Simulation summary

MACE-MPA-0 (machine-learned potential) run on V2O2Se [I4/mmm] finished: volume = 13.3 Å³/atom
LDA run on γ-H₂CdO₂, +2% [100] uniaxial strain finished: volume = 9.4 Å³/atom; vs experiment: unstrained H2CdO2 (Cm): volume = 9.85 Å³/atom (diffraction)
PBE run on WMoO6 [P4mm], -1.5% biaxial strain in the (001) plane (remark: doubtful) finished: lattice constant c = 4.168 Å, shortest distance from O to its first shell of neighbours = 1.708 Å, strain normal to the (001) plane = 2.506 %
r2SCAN+D3(BJ) run on Mo₂W [C2/m, No. 12] finished: density of states within about 0.2 eV of the Fermi level = 0.488 states/eV per atom
HSE06@PBE run on SnSrLi₂S₄ [I-42m, No. 121], +1.2% [100] uniaxial strain finished: calculated smallest direct gap = 3.566 eV; vs experiment: unstrained SnSrLi2S4 (tetragonal, I-42m): band gap = 3.1 eV
PBEsol run on PdPtSi₂ [Pmn2₁, No. 31] finished: longest distance from Pt to its first shell of neighbours = 2.890 Å
PBEsol run on BaSrPb2O6 [Imm2] finished: density = 7.996 g/cm³, mean distance to the nearest neighbour = 2.250 Å, lattice constant a = 5.984 Å, lattice constant b = 8.446 Å, lattice constant c = 6.043 Å, mean distance from the Pb site to its 6 nearest neighbours = 2.178 Å
PBEsol run on GdCuAl [P63mc], on the lattice of GdCuSn finished: density of states within about 0.2 eV of the Fermi level = 0.975 states/eV per atom, spin polarisation near the Fermi level = -2.12 %, largest spin moment on one atom = 6.958 μB
PBE run on Al₂In₂S₅O [C2, No. 5] finished: calculated band gap = 0.81 eV
PBEsol run on pyrite PdSe₂ (remark: without LO-TO splitting) finished: highest zone-center phonon frequency = 196 cm-1; vs experiment: PdSe2 (orthorhombic puckered pentagonal layered, Pbca): highest zone-centre phonon = 271.5 cm⁻¹ (300 K, Raman)
PBE run on PbSi₃C₄ [P3m1, No. 156], +1.5% [11-20] uniaxial strain finished: volume = 12.5 Å³/atom
PBE run on Ni₈CoFe₂Mn [Pmm2, No. 25], +1.6% isotropic strain within the (010) plane finished: density of states within about 0.4 eV of the Fermi level = 0.863 states/eV per atom, spin polarisation near the Fermi level = -41.45 %, largest spin moment on one atom = 3.324 μB, energy relative to the unstrained cell = 4.447 meV/atom, mean in-plane stress, positive in tension = 3.722 GPa
PBEsol run on AlGaIn₂As₄ [Pmm2, No. 25], under biaxial strain of -2.4% in the (100) plane, other dimensions fixed finished: hole mass (harmonic mean over directions) = 0.088 m_e, energy relative to the unstrained cell = 15.28 meV/atom, mean in-plane stress, positive in tension = -4.055 GPa
r²SCAN run on PtTe2, sheet (remark: without LO-TO splitting) finished: highest zone-center phonon frequency = 182 cm-1
GFN1-xTB (tight binding) run on Al₂PAs [P3m1, No. 156] finished: elastic constant C44 = 26.96 GPa, Poisson's ratio (Hill average) = 0.292, Vickers hardness (empirical estimate) = 4.976 GPa, longitudinal speed of sound in a polycrystal = 6.025 km/s, transverse speed of sound in a polycrystal = 3.264 km/s, elastic Debye temperature = 390.2 K
LDA+SOC run on PtSr₂O₂S₂ [Imm2, No. 44] (remark: doubtful) finished: density of states within about 0.2 eV of the Fermi level = 0.113 states/eV per atom
EAM (force field) run on FeCo2Ni [P4/mmm], +1.2% biaxial strain in the (001) plane finished: energy relative to the unstrained cell = 0.802 meV/atom, mean in-plane stress, positive in tension = 0.882 GPa
HSE06@PBE run on B-Ta₂O₅ [C2/c, No. 15], +1.5% isotropic strain within the (010) plane finished: calculated band gap = 4.83 eV; vs experiment: unstrained Ta2O5 (phase not stated): band gap = 4.2 eV (300 K)
PBE run on AgCoMo₃Nb₃ [R3, No. 146], +0.75% isotropic strain within the (0001) plane finished: volume = 16.3 Å³/atom
PBEsol run on LaNi3Pb2 [P6/mmm], at 3 GPa finished: calculated band gap = 0.00 eV
PBE+D3(BJ) run on ReNbS₂Se₂ [P-6m2, No. 187], -3% isotropic strain within the (0001) plane finished: density of states within about 0.2 eV of the Fermi level = 0.878 states/eV per atom, energy relative to the unstrained cell = 24.38 meV/atom, mean in-plane stress, positive in tension = -6.304 GPa
PBE run on fcc Cu finished: volume = 12.0 Å³/atom; vs experiment: volume = 11.79 Å³/atom (293 K, diffraction)
r²SCAN run on Ga₂YLaO₆ [P4/mmm, No. 123] (remark: doubtful) finished: hole mass (harmonic mean over directions) = 1.682 m_e
GW (G0W0 from PBE) run on tetragonal perovskite TiPbO₃, under biaxial strain of +3% in the (001) plane, other dimensions fixed finished: calculated band gap = 3.30 eV